DFT results

formula & space group & system & theory & remark & result & observed \\
\hline
orthorhombic MoN₂W & Pmm2, orthorhombic & +2% strain along [100], no Poisson relaxation & r²SCAN & doubtful: the average over energy may be far from the value at the Fermi level itself, and can even change the other way & density of states N(E) averaged over approximately EF ± 0.2 eV 0.529 states/eV per atom & - \\
beta-AlCuO₂ & - & +3% (010) biaxial strain, out-of-plane dimension fixed & PBEsol & - & strain-induced change in total energy 14.01 meV/atom; mean biaxial stress (tension positive) 6.865 GPa & - \\
PbSnPAs & R3m & - & PBE+D3(BJ) & - & atomic volume 32.4 Å³/atom & - \\
orthorhombic MoTi & Cmmm, orthorhombic & +1% (001) biaxial strain & PBE & - & largest Ti–ligand distance in the first coordination shell 3.210 Å; out-of-plane strain normal to (001) -1.035 % & - \\
cubic La₂O₇Si₂ & Fd3̄m, cubic & -1.6% uniaxial strain parallel to [001] & PBE & - & atomic volume 11.5 Å³/atom & unstrained La2O7Si2 (P-1): volume = 13.17 Å³/atom (diffraction) \\
Pd2Pt6GeSi7 & Pm & - & PBEsol & - & density of states N(E) averaged over approximately EF ± 0.4 eV 0.261 states/eV per atom & - \\
monoclinic GeHfIn₂O₇ & Cm, monoclinic & -1.5% (001) biaxial strain & HSE06@PBE & - & calculated minimum vertical band gap 4.208 eV & - \\
monoclinic HfO₈Ti₂V & P2, monoclinic & - & PBEsol & - & formation energy -3.06 eV atom⁻¹ & - \\
wurtzite GaP & P6₃mc, hexagonal & +1% (101̄0) biaxial strain & GW (G0W0 from PBEsol) & - & calculated minimum vertical band gap 2.100 eV & GaP (P63mc): band gap = 2.19 eV (nanostructure, film, 10 K, photoluminescence excitation) \\
As₂S₂Se & - & sheet & PBEsol & - & electron affinity 3.80 eV & - \\
rhombohedral GaInN₂ & R3m, rhombohedral & - & revPBE+D3(BJ) & - & frequency of the lowest Γ-point optical mode (negative values denote imaginary frequencies) 96.10 cm⁻¹ & - \\
rhombohedral AuO₂V & R3̄m, rhombohedral & - & LDA & - & density of states N(E) averaged over approximately EF ± 0.2 eV 0.483 states/eV per atom; mean carrier speed at the Fermi energy 2.865 10⁵ m/s; spin polarisation of the electronic states near the Fermi level 56.15 %; highest spin magnetic moment among all atomic sites 0.852 Bohr magnetons & - \\
rhombohedral NiPtSi₄ & R3̄m, rhombohedral & 2 GPa & PBEsol & - & atomic volume 14.5 Å³/atom & - \\
cubic perovskite YAlO3 & Pm-3m & - & PBEsol & - & cell length a 3.677 Å; density 5.476 g/cm^3; mean NN distance 1.991 Å & YAlO3 (perovskite, Pnma): density = 5.35 g/cm³ (from unit-cell volume) \\
Mg3As2 & P-3m1 & on the lattice of Mg3P2 & PBEsol & - & mean NN distance 2.594 Å; average As-site bond length (7 nearest neighbors) 2.674 Å & - \\
monoclinic GeN₈Si₅ & Pm, monoclinic & +1.5% (001) biaxial strain & GFN1-xTB (tight binding) & - & calculated minimum vertical band gap 3.958 eV & - \\
zincblende GeSi & F4̄3m, cubic & - & HSEsol & - & calculated minimum vertical band gap 2.101 eV & - \\
NiAs-type TeZr & - & - & LDA & doubtful & mean carrier speed at the Fermi energy 3.392 10⁵ m/s & - \\
trigonal CGe₇ & P3m1, trigonal & -0.8% (0001) biaxial strain & r²SCAN & - & out-of-plane strain normal to (0001) 0.204 % & - \\
2H-AlAuO₂ & - & - & SevenNet-l3i5 (machine-learned potential) & - & atomic volume 11.5 Å³/atom & - \\
CdGa2Sb2 & Cmmm & - & PBE+D3(BJ) & - & atomic volume 23.8 Å³/atom & - \\
tetragonal Cs₂I₆PbSn & P4/mmm, tetragonal & - & PBE & - & density 4.373 g/cm^3; mean NN distance 3.424 Å; cell length a 6.358 Å; c-axis lattice parameter 12.71 Å; average I-site bond length (2 nearest neighbors) 3.179 Å & - \\
Zr6HfGeO16 & C2 & - & PBEsol & - & hole effective mass (harmonic mean over directions) 2.132 m0 & - \\
monoclinic Bi₂Sc₂Se₃Te₃ & Cm, monoclinic & - & PBE+D3(BJ) & - & shortest bond length from Se to its first coordination sphere 2.696 Å; largest Se–ligand distance in the first coordination shell 3.219 Å & - \\
tetragonal La₂N₄O₃Si₃ & P4̄2₁m, tetragonal & - & PBE & - & bulk modulus K 149 GPa & - \\
orthorhombic BaO₆SrZr₂ & Pmm2, orthorhombic & -2% uniaxial strain parallel to [100] & PBEsol & - & strain-induced change in total energy 5.132 meV/atom; uniaxial normal stress (compression negative) -5.355 GPa & - \\
tetragonal C₄CrNb₅Ru₁₀ & P4/m, tetragonal & - & PBE & - & highest spin magnetic moment among all atomic sites 2.500 Bohr magnetons & - \\
trigonal HfS₄Sn & P3̄m1, trigonal & - & r2SCAN+rVV10 & - & atomic volume 22.6 Å³/atom & - \\
Pb4SnSe5 & I4/mmm & +1.6% uniaxial strain along [001] & PET-OMAD-S (machine-learned potential) & - & strain-induced change in total energy 2.533 meV/atom; uniaxial normal stress (compression negative) 1.763 GPa & - \\
trigonal Al₄S₂SeTe & P3m1, trigonal & +3% uniaxial strain parallel to [112̄0] & PBE+D3(BJ) & - & atomic volume 24.6 Å³/atom & - \\
hexagonal MoSn₂ & P6₂22, hexagonal & - & MACE-MPA-0 (machine-learned potential) & - & c44 48.39 GPa; Poisson's ratio νH in the Hill approximation 0.277; longitudinal wave speed cL in a polycrystal 4.157 km/s; transverse acoustic velocity vT in polycrystalline form 2.310 km/s; Debye temperature (elastic) 283.9 K & - \\
karrooite (MgO₅Ti₂) & - & -1% (100) biaxial strain & optB88-vdW & doubtful & electron effective mass 1.74 m0 & - \\